DFT results

## In₃AlO₆ [No. 146]
MACE-MPA-0 (machine-learned potential) results
remark: without LO-TO splitting
maximum zone-center phonon frequency (no LO-TO splitting): 607 1/cm

## Nb2O5 [Pmmn]
GGA-PBEsol results
remark: without LO-TO splitting
maximum zone-center phonon frequency (no LO-TO splitting): 968 1/cm
expt.: Nb2O5 (H, P2/m): highest zone-centre phonon 995 cm⁻¹ (298 K)

## CdBe₄S₄Te [No. 160]
MACE-MPA-0 (machine-learned potential) results
remark: without LO-TO splitting
maximum zone-center phonon frequency (no LO-TO splitting): 588 1/cm

## CuPt-ordered Ga₂PAs
GFN1-xTB (tight binding) results
remark: without LO-TO splitting
maximum zone-center phonon frequency (no LO-TO splitting): 303 1/cm

## cubic InN, [111] axis strained uniaxially by -2%
PET-OMat-S (machine-learned potential) results
remark: without LO-TO splitting
maximum zone-center phonon frequency (no LO-TO splitting): 444 1/cm
expt.: InN (F-43m): highest zone-centre phonon 457 cm⁻¹ (film, Raman scattering)

## HfN [No. 194], +3.6% uniaxial deformation along [0001], cell otherwise fixed
GGA-PBEsol results
remark: without LO-TO splitting
maximum zone-center phonon frequency (no LO-TO splitting): 599 1/cm

## ilmenite-type LiAsO₃ [No. 148], +1.6% (0001) biaxial strain
GGA-PBEsol results
remark: without LO-TO splitting
maximum zone-center phonon frequency (no LO-TO splitting): 699 1/cm

## Co₂Ni₂Cu [No. 160]
EAM (force field) results
remark: without LO-TO splitting
maximum zone-center phonon frequency (no LO-TO splitting): 302 1/cm

## Mg₂Zn₃O₅ [No. 8]
rigid-ion Morse (force field) results
remark: without LO-TO splitting
maximum zone-center phonon frequency (no LO-TO splitting): 656 1/cm

## SiGe [P-3m1], -3% uniaxial strain along [0001]
LDA results
remark: without LO-TO splitting
maximum zone-center phonon frequency (no LO-TO splitting): 509 1/cm
expt.: Si0.5Ge0.5 (diamond-type random alloy, Fd-3m): highest zone-centre phonon 490 cm⁻¹ (film, 300 K, Raman scattering)

## Cs₄PdNiAs₄ [No. 12]
PET-OMat-S (machine-learned potential) results
remark: without LO-TO splitting
maximum zone-center phonon frequency (no LO-TO splitting): 309 1/cm

## Mg3HgSTe3 [P3m1]
PET-OMat-S (machine-learned potential) results
remark: without LO-TO splitting
maximum zone-center phonon frequency (no LO-TO splitting): 348 1/cm